Calculated properties

Calculations on a BaPdH(111) slab [Cmcm] with r²SCAN yield an IP of 3.32 eV.

Calculations on a rhombohedral BiI₃(0001) slab with optB86b-vdW yield an IP of 6.51 eV. In experiments on BiI3 (R-3), the ionisation energy is 6.3 eV (film, ultraviolet photoelectron spectroscopy).

Calculations on a ZnSe(110) slab with r2SCAN+rVV10 yield an IP of 5.95 eV. In the lab, the (110) surface of ZnSe (F-43m) shows an ionisation energy of 6.82 eV ((110) face, photothreshold).

Calculations on a Cs₂PbO₂(010) slab [P2₁/c] with r2SCAN+rVV10 yield an IP of 3.36 eV.

With r2SCAN+rVV10, we obtain for a NaB₂O₂N(100) slab [Fmm2] an IP of 4.87 eV.

With r²SCAN, we obtain for a LiAlGeO₄(001) slab [Imma] an IP of 8.12 eV.

Calculations on a TlSc₂InS₄(0001) slab [R3̄m] with r2SCAN+rVV10 yield an IP of 5.07 eV.

Calculations on the (001) surface of CdI [P21/m] with r2SCAN+D4 yield an IP of 5.64 eV.

Calculations on a DyLuS₃(100) slab [Pnma] with r²SCAN (remark: 4f levels left out) yield an IP of 5.71 eV.

Calculations on a MgSnCl₆(0001) slab [P312] with r2SCAN+rVV10 yield an IP of 8.38 eV.

Calculations on the (001) surface of Hf2N2ICl [P21/m] with r2SCAN+D4 yield an IP of 5.95 eV.

With r²SCAN, we obtain for a MgBe₂O₃(010) slab [Cmc2₁] an IP of 6.57 eV.

With r²SCAN, we obtain for a Ra₃CoScO₆(010) slab [Cmcm] (spin-unpolarized) an IP of 2.93 eV.

With optB86b-vdW, we obtain for a Cu₂CdI₄(001) slab [I222] an IP of 5.42 eV.

With r2SCAN+rVV10, we obtain for a HgU₂O₇(111̄) slab [C2/m] an IP of 7.29 eV.

With r²SCAN, we obtain for a ZnAl₂Ir₂O₇(112̄0) slab [R3m] an IP of 4.77 eV.

Calculations on the (0001) surface of NaReN2 [P63/mmc] with r²SCAN yield an IP of 2.52 eV.

Calculations on a La₃CuSiS₇(101̄0) slab [P6₃] with r²SCAN yield an IP of 5.57 eV.

With r²SCAN, we obtain for a BaSm₂PdO₅(101) slab [P4/mbm] (remark: 4f levels left out) an IP of 4.14 eV.

Calculations on a Ra₂RuH₆(111) slab [Fm3̄m] with r2SCAN+rVV10 yield an IP of 2.62 eV.

With r2SCAN+rVV10, we obtain for a Na₃TaI₂F₆(011̄2) slab [P3̄] an IP of 6.62 eV.

With r2SCAN+rVV10, we obtain for an Au₂ZrCl₆(001) slab [I4/m] an IP of 7.32 eV.

Calculations on a K₂Cd₂O₃(102̄) slab [P2₁/c] with r2SCAN+rVV10 yield an IP of 3.54 eV.

Calculations on a Rb₂Cd₂O₃(101̄) slab [P2₁/c] with r2SCAN+rVV10 yield an IP of 3.97 eV.

With r2SCAN+rVV10, we obtain for a Co(CN)₃(100) slab [Fm3̄m] (spin-unpolarized) an IP of 9.25 eV.

Calculations on a Li₂CN₂(101) slab [I4/mmm] with r2SCAN+rVV10 yield an IP of 4.67 eV.

Calculations on a wolframite-type GaTaO₄(010) slab with r²SCAN yield an IP of 7.64 eV.

Calculations on a BaHo₂NiO₅(101) slab [P4/mbm] (spin-unpolarized) with r²SCAN (remark: 4f levels left out) yield an IP of 3.77 eV.

With r2SCAN+rVV10, we obtain for a RuAsTe(100) slab [P2₁/c] an IP of 5.24 eV.

Calculations on the (001) surface of ZnGa2Sn2S8 [P-4] with r2SCAN+rVV10 yield an IP of 6.34 eV.

With r2SCAN+rVV10, we obtain for the (101) surface plane of demicheleite-(Br) (BiSBr) an IP of 6.54 eV.

Calculations on the (001) surface of MgI2 [P42/nmc] with r2SCAN+rVV10 yield an IP of 6.63 eV.